Calculations on tetragonal Pt4Ga3 [#123] with r²SCAN yield a theoretical band gap of 0.00 eV.

Calculations on PbMgGe2O6 [P-3] with r2SCAN+rVV10 yield a density of 6.35 g/cm³ and a cohesive energy of 5.05 eV/atom.

With PBEsol+DMFT at 600 K with a fixed double counting, paramagnetic, we obtain for CaMg2FeNi8 [R-3m] (double counting: fixed, kelvin: 600) a paramagnet's gap by DMFT of 0.0 eV, a paramagnet's largest lasting local moment along one axis by DMFT of 2.2 μB and a largest instantaneous local moment along one axis by DMFT of 2.48 μB.

With r²SCAN, we obtain for tetragonal ordered Sr1.5Ca0.5Sn [#132] a volume of 41.0 Å³ per atom.

Calculations on tetragonal Cs2KTiF6 [#139] with r²SCAN yield a density of 4.12 g/cm³, an energy above competing phases of -47 meV/atom and a cohesive energy of 4.58 eV/atom.

With r²SCAN, we obtain for tetragonal LaNiGe3 [#107] a density of 7.34 g/cm³, an energy above competing phases of 12 meV/atom, a cohesive energy of 4.68 eV/atom and a states at Fermi level of 0.22 per eV per atom.

With r²SCAN, we obtain for rhombohedral Mg3(O2)4 [#166] a volume of 10.8 Å³ per atom.

Calculations on tetragonal Ag3CuS2 [#141] with r²SCAN yield a volume of 18.3 Å³ per atom. Experimentally, Ag3CuS2 (I41/amd) has a volume of 18.41 Å³/atom (diffraction).

With r²SCAN, we obtain for orthorhombic BaSrPtH6 [#54] a density of 5.94 g/cm³, an energy above competing phases of 6 meV/atom and a cohesive energy of 3.28 eV/atom.

Calculations on FeClF2 [P42/mnm] with r²SCAN yield a density of 3.56 g/cm³, an energy above competing phases of 36 meV/atom and a cohesive energy of 4.01 eV/atom.

Calculations on Mg5Be2B12 [P2/m] with GGA-PBE yield a volume of 9.3 Å³ per atom.

With r2SCAN+rVV10, we obtain for monoclinic MgMnO2(OH)2 [#14] a shear modulus of 113 GPa and a Young's modulus of 278 GPa.